r2SCAN gives BaHoCu$_{2}$O$_{5}$ in P4/mmm a volume per atom of 12.3 A^3/atom.

r2SCAN predicts that wurtzite GaAs in P6$_{3}$mc has a r2SCAN-calculated ε$_{inf}$ of 10.93. Measurements on GaAs (zincblende, F-43m) find an electronic permittivity of 10.86 (300 K).

HSE06 predicts that Ga$_{2}$Sb$_{2}$Te$_{5}$ in R3m has a theoretical band gap of 0.66 eV.

r2SCAN predicts that β-LaSc$_{3}$(BO$_{3}$)$_{4}$ in R32 has a volume per atom of 11.1 A^3/atom. In experiments on LaSc3(BO3)4 (Cc), the volume is 11.10 Å³/atom (diffraction).

r²SCAN+rVV10 gives NaAlS2 in I-42d a total (electronic + ionic) dielectric constant of 7.2.

r2SCAN gives Au$_{2}$Zn$_{2}$Sn in I4/mmm a net magnetic moment μ of 0.00 μB/atom.

r²SCAN+rVV10 predicts that MgInGaSe$_{4}$ in I-4 has a volume per atom of 26.4 A^3/atom.

HSE06+D3 predicts that CdIBr in Pmc2$_{1}$ has a net magnetic moment μ of 0.00 μB/atom.

r²SCAN+rVV10 gives ScTeCl in Cmcm a density of 4.16 g/cc, an energy relative to the most stable decomposition products of 38 meV per atom and a cohesive energy E$_{c}$ of 4.56 eV/atom.

HSE06 predicts that RbAu in Fm-3m has a theoretical band gap of 2.64 eV.

r2SCAN gives Ac2BiPo in R-3m a formation enthalpy of -1.41 eV/atom.

r²SCAN+rVV10 predicts that PtTe in R3m has a volume per atom of 22.3 A^3/atom. In experiments on PtTe (P63/mmc), the volume is 19.93 Å³/atom (diffraction).

r2SCAN gives CoPd in P4/mmm a volume per atom of 13.1 A^3/atom.

r2SCAN gives AgP8I in P21/m an electron DOS mass of 0.35 m₀, an electron effective mass in the lightest direction of 0.13 m₀, a maximum directional electron effective mass of 0.99 m₀, an energy separation to the next conduction band at the CBM of 0.39 eV, a hole density-of-states effective mass of 0.88 m₀ and a smallest principal effective mass of holes of 0.12 m₀.

r²SCAN+rVV10 predicts that Zn$_{2}$(NH$_{2}$)F$_{3}$ in Pnma has a minimum optical phonon frequency at q = 0 of 13 1/cm, a highest phonon frequency at Γ with the non-analytical term correction of 3519 1/cm and a mean polar phonon frequency of 107 1/cm.

r²SCAN+D4 predicts that BiOF in Pbcm has a volume per atom of 14.5 A^3/atom. When BiOF (P4/nmm) is measured, the volume is 14.57 Å³/atom (diffraction).